Calculated properties

According to DFT-PBE, ordered LiTa₀.₅Nb₀.₅O₃ in R3 (uniaxial strain ε = +3% along [0001]) has a hole mass (harmonic mean over directions) of 1.753 m_e, an energy relative to the unstrained cell of 5.712 meV/atom and a uniaxial stress, positive in tension of 5.869 GPa.
According to DFT-PBE, hexagonal tungsten carbide (biaxially strained by -2% in the (0001) plane) (remark: without LO-TO splitting) has a highest zone-center phonon of 625 cm-1.
According to PET-OMat-S (machine-learned potential), Ta1 W1 in R3̄m has an energy relative to the Cmmm order of -6.358 meV/atom.
According to hybrid DFT (HSE06), ordered GeZr₀.₅Ti₀.₅O₃ in Amm2 has a computed band gap of 2.56 eV.
At the PBE+U level, Mg4MnNi3O8 in R-3m shows a largest spin moment on one atom of 4.580 μB.
At the LDA (VWN) level, C1 Ru3 in Cmcm (P = 6 GPa) shows a density of states within about 0.2 eV of the Fermi level of 0.923 states/eV per atom.
According to revPBE, Ba1 P1 Te3 in P2₁/c (remark: doubtful) has a hole mass (harmonic mean over directions) of 0.707 m_e.
According to Tersoff (force field), ordered Ge₀.₁₂₅Si₀.₈₇₅ in P4̄3m (biaxially strained by -2.25% in the (001) plane) has a lowest optical phonon at the zone centre (negative if imaginary) of 195.3 cm⁻¹.
At the DFT (r2SCAN) level, B1 Ga1 K2 O4 in F4̄3m (P = 5 GPa) shows a lattice constant a of 7.453 Å, a density of 3.573 g/cm³, a mean distance to the nearest neighbour of 1.904 Å, a shortest distance from O to its first shell of neighbours of 1.453 Å, a longest distance from O to its first shell of neighbours of 1.453 Å and a change in volume of -3.685 %.
At the HSE03 level, InGa3TeSe3 in P3m1 shows a computed smallest direct gap of 0.811 eV.
At the DFT (r2SCAN) level, YSc4GaN6 in C2 shows a hole mass (harmonic mean over directions) of 0.414 m_e.
According to DFT (r2SCAN), rhombohedral antimony in R3̄m (uniaxial strain ε = -2.25% along [11̄00]) (remark: doubtful) has a density of states within about 0.2 eV of the Fermi level of 0.076 states/eV per atom.
At the DFT (r2SCAN) level, ordered PdSi₀.₂₅Ge₀.₇₅ in P2₁/m (P = 9 GPa) shows a longest distance from Si to its first shell of neighbours of 2.815 Å and a change in volume of -5.383 %.
At the DFT-PBE level, Li2 Mn3 Ni1 O8 in R3̄m (biaxially strained by -0.5% in the (0001) plane) (remark: not the ground state) shows a strain normal to the (0001) plane of 0.337 %.
At the DFT-PBEsol level, Ag1 Al1 As2 P2 in C2 (P = 1 GPa) shows a computed smallest direct gap of 1.135 eV.
According to DFT-PBEsol, cassiterite (tin dioxide) (biaxially strained by -1.2% in the (110) plane) (remark: without LO-TO splitting) has a highest zone-center phonon of 759 cm-1. Experiment gives unstrained SnO2 (rutile, P42/mnm) a highest zone-centre phonon of 776 cm⁻¹ (single crystal, B2g, Raman).
According to optB88-vdW, TaWMo3P5 in P3m1 has a density of states within about 0.2 eV of the Fermi level of 0.393 states/eV per atom.
According to DFT (r2SCAN), ordered Cd₀.₂₅Zn₀.₇₅Se₀.₅Te₀.₅ in Pm (biaxially strained by -1.2% in the (001) plane) has an energy relative to the unstrained cell of 2.497 meV/atom and a mean in-plane stress, positive in tension of -1.163 GPa.
According to DFT-PBEsol, beta-nickel monoaluminide (biaxially strained by +0.75% in the (001) plane) has a lowest optical phonon at the zone centre (negative if imaginary) of 300.1 cm⁻¹.
At the r2SCAN0 level, ScNbO₄ (scandium niobate) in P4̄m2 shows a computed smallest direct gap of 4.665 eV. Experiment gives ScNbO4 (monoclinic wolframite-type, P2/c) a band gap of 4.8 eV (powder, UV-vis diffuse reflectance).
At the DFT-PBEsol level, PtNi3Al4 in P4/mmm shows a volume of 12.4 Å³/atom.
At the DFT-PBEsol level, C1 O2 Ti2 in I4̄m2 (uniaxial strain ε = +3% along [100]) shows a lattice constant c of 11.53 Å, a density of 3.692 g/cm³, a mean distance to the nearest neighbour of 1.879 Å, a shortest distance from C to its first shell of neighbours of 2.034 Å, a longest distance from C to its first shell of neighbours of 2.044 Å and a mean transverse strain of -1.639 %.
According to DFT-PBE, β-cobalt (remark: doubtful) has a density of 9.538 g/cm³, a mean distance to the nearest neighbour of 2.439 Å, a lattice constant a of 3.449 Å and a mean distance from the Co site to its 12 nearest neighbours of 2.439 Å. As measured, it has a density of 8.8 g/cm³ (fcc, 298 K) and a = 3.552 Å (fcc, 298 K, metastable phase).
According to DFT-PBE, Al2 Bi3 Fe1 O9 in P4/mmm has a volume of 11.1 Å³/atom.